DFT results

LiInSSe (space group I212121)
functional: optB86b-vdW
computed lowest direct bandgap: 1.885 eV

LiS₂ (space group P2₁/c, No. 14)
functional: PBEsol
computed lowest direct bandgap: 0.501 eV

KTl₂InBr₄ (space group P2/m, No. 10)
functional: HSE06
computed lowest direct bandgap: 2.486 eV

LiTlS (space group P3m1, No. 156)
functional: HSE06
computed lowest direct bandgap: 2.601 eV

high-temperature tetragonal niobium oxide phosphate, biaxial ε_∥ = +1.6%, (100) plane
functional: WC
computed lowest direct bandgap: 3.418 eV

AgHS (space group Aem2, No. 39), biaxial ε_∥ = +0.75%, (100) plane
functional: GW (G0W0@PBEsol)
computed lowest direct bandgap: 3.729 eV

C₅N₄ (space group R3c, No. 161)
functional: HSE06+D3(BJ)
computed lowest direct bandgap: 7.491 eV

Ba₂CaAl₂As₄ (space group C2/m, No. 12)
functional: PBEsol
remark: doubtful: the gap is so narrow that the bands may be crossed or inverted
computed lowest direct bandgap: 0.186 eV

Cu₂ZnSnS₄ (copper zinc tin sulfide) (space group I4̄, No. 82), +2% [001] uniaxial strain
functional: GW (G0W0@r2SCAN)
computed lowest direct bandgap: 0.854 eV

α-germanium monosulfide, +0.8% [001] uniaxial strain
functional: r2SCANh
computed lowest direct bandgap: 1.863 eV
experiment: unstrained GeS (Pnma): smallest direct gap 1.7 eV (single crystal, 20 K, photoreflectance)

wurtzite magnesium selenide (space group P6₃mc, No. 186), biaxial ε_∥ = -1.2%, (101̄0) plane
functional: SOGGA11
computed lowest direct bandgap: 3.030 eV
experiment: unstrained MgSe (zinc blende, F-43m): band gap 4.05 eV (300 K)

MgMoN2 (space group P63/mmc)
functional: AM05
computed lowest direct bandgap: 1.656 eV

Ca₂CdO₃ (space group P3̄m1, No. 164), lattice fixed to that of Ca₂MgO₃
functional: r2SCAN+D4
computed lowest direct bandgap: 3.882 eV

Cd₄HgTe₅ (space group Imm2, No. 44)
functional: HSE06
computed lowest direct bandgap: 1.151 eV
experiment: Cd4HgTe5 (alloy, F-43m): band gap 1.05 eV (300 K, optical transmission)

Na₂YBiTe₃Se (space group Pm, No. 6), (010) plane strained biaxially by +2%, remaining dimensions unchanged
functional: PBEsol
computed lowest direct bandgap: 1.514 eV

Rb₃KI₄ (space group Cmmm, No. 65), biaxial ε_∥ = -2%, (001) plane
functional: r2SCANh
computed lowest direct bandgap: 5.017 eV

Pb₂SnSTe₂ (space group P3m1, No. 156), under 6 GPa
functional: HISS
computed lowest direct bandgap: 0.450 eV

CsRbAs2F8 (space group C2)
functional: r2SCAN
computed lowest direct bandgap: 5.319 eV

LiIBr2 (space group P63/mmc)
functional: revPBE0
computed lowest direct bandgap: 2.549 eV

Cs₂CdS₂ (space group Ibam, No. 72), biaxial ε_∥ = -0.8%, (010) plane
functional: r2SCAN50
computed lowest direct bandgap: 5.821 eV

Hf3TiRh4Sb4 (space group P-43m)
functional: DD-r2SCANH
computed lowest direct bandgap: 1.546 eV

K₂HgSe (space group Fm3̄m, No. 225)
functional: HSE06
computed lowest direct bandgap: 2.435 eV

Li5H4F (space group R-3m)
functional: PBEsol
computed lowest direct bandgap: 3.437 eV

Mg₃Zn₂S₃Se₂ (space group R3m, No. 160)
functional: CAM-B3LYP
computed lowest direct bandgap: 5.780 eV